Computed values

[B3LYP+SOC] stannite Cu2CdSiTe4, ε_biax = +1.5% in the (001) plane (remark: without LO-TO splitting): highest-frequency Γ mode without LO–TO splitting = 334 cm-1
[LDA] LiSb3O4Br2 [Amm2]: calculated minimum direct energy gap = 2.438 eV
[r2SCAN] In3Al2N2P3 [R3m] (remark: doubtful: differences from other cells or methods may come from unequal k-meshes, smearings or other settings): lowest optical phonon frequency at Γ (imaginary shown as negative) = 43.15 cm-1
[SCAN] YTi2Ga4 [I4/mmm]: calculated E_gap = 0.00 eV
[r2SCAN] ordered W0.125Mo0.875 [Cmmm]: crystallographic density D_x = 11.33 g/cc, mean nearest-neighbour (NN) spacing = 2.728 Å, length of lattice vector a = 6.313 Å, lattice constant b = 8.908 Å, lattice parameter c = 4.458 Å, mean distance between the tungsten site and the 8 closest atoms = 2.731 Å
[PBEsol] Heusler NbCo2Sn: V/N = 14.1 Å³/atom [experiment: volume 14.56 Å³/atom (diffraction)]
[PBEsol] MgLuZn [P-62m]: ΔH_f = -0.23 eV/atom
[HSE06] ordered AlP0.5As0.5 [P3m1]: V/N = 21.6 Å³/atom
[LDA] YPt2Pd [Cmmm]: near-Fermi-level density of states (DOS, window half-width ≈ 0.4 eV) = 0.691 states/eV per atom
[rev-vdW-DF2] Mg5Au3 [Cmmm]: near-Fermi-level density of states (DOS, window half-width ≈ 0.2 eV) = 0.283 states/eV per atom
[HSE12s+SOC] Sb2Se2Te [R-3m], uniaxial strain ∥ [11-20]: -3%, transverse dimensions constant: calculated minimum direct energy gap = 0.308 eV
[HSE06+D3(BJ)] BaPbI [R-3m]: calculated E_gap = 0.00 eV